Simulation summary

formula  space group  case  functional  result  expt.
MoCr3O8  P2/m  -  PET-OMat-S (machine-learned potential)  lowest zone-centre optic mode frequency (negative when imaginary) 92.12 cm-1  -
BVO₄  I-4  -  PBEsol  lowest zone-centre optic mode frequency (negative when imaginary) 80.84 cm-1; orientationally averaged electronic relative permittivity εr,∞ 3.549; isotropically averaged refractive index n(λ → ∞) 1.884; birefringence n∥ − n⊥ relative to the optic axis 0.002  -
HfWS₄  P-4m2  -  PET-OMat-S (machine-learned potential)  lowest zone-centre optic mode frequency (negative when imaginary) -66.07 cm-1  -
KO₃Br  R3m  [0001], [11-20] shear strain component = +3%  PBEsol  lowest zone-centre optic mode frequency (negative when imaginary) 97.33 cm-1; orientationally averaged electronic relative permittivity εr,∞ 3.058; isotropically averaged refractive index n(λ → ∞) 1.749  unstrained KO3Br (R3m): refractive index = 1.678 (powder, at 589 nm, in the basal plane, grain immersion)
SnPbGe2  P3m1  -  PET-OMAD-S (machine-learned potential)  lowest zone-centre optic mode frequency (negative when imaginary) 22.76 cm-1  -
ordered Si₀.₂₅Ge₀.₇₅  P-4m2  (001) biaxial strain, ε = +1.2%  GFN1-xTB (tight binding)  lowest zone-centre optic mode frequency (negative when imaginary) 70.82 cm-1  -
Lu₂YN₃  Immm  -  PBE  lowest zone-centre optic mode frequency (negative when imaginary) 107.8 cm-1  -
RuCoAgAl  F-43m  -  PBE  lowest zone-centre optic mode frequency (negative when imaginary) 140.4 cm-1  -
LaYPt4Ge4  P4mm  -  PET-MAD-S 1.6 (machine-learned potential)  lowest zone-centre optic mode frequency (negative when imaginary) 31.64 cm-1  -
Nb₃VC₄  Pm-3m  -  SevenNet-0 (machine-learned potential)  lowest zone-centre optic mode frequency (negative when imaginary) 70.77 cm-1  -
PtSiCSn  R3m  P = 16 GPa  optB88-vdW  lowest zone-centre optic mode frequency (negative when imaginary) 83.96 cm-1  -
ZrTa2Fe  P4/mmm  -  SevenNet-l3i5 (machine-learned potential)  lowest zone-centre optic mode frequency (negative when imaginary) 54.78 cm-1  -
ThB₆  Pm-3m  -  r2SCAN  lowest zone-centre optic mode frequency (negative when imaginary) 180.4 cm-1  -
C  Fmmm  -1% uniaxial strain along [100]  rev-vdW-DF2  lowest zone-centre optic mode frequency (negative when imaginary) 854.7 cm-1  -
YScInN₃  P3m1  -  PET-MAD-S 1.6 (machine-learned potential)  lowest zone-centre optic mode frequency (negative when imaginary) 112.1 cm-1  -
SnGe2Si3N8  C2/m  +1.2% uniaxial strain along [100]  PBEsol  lowest zone-centre optic mode frequency (negative when imaginary) 114.9 cm-1  -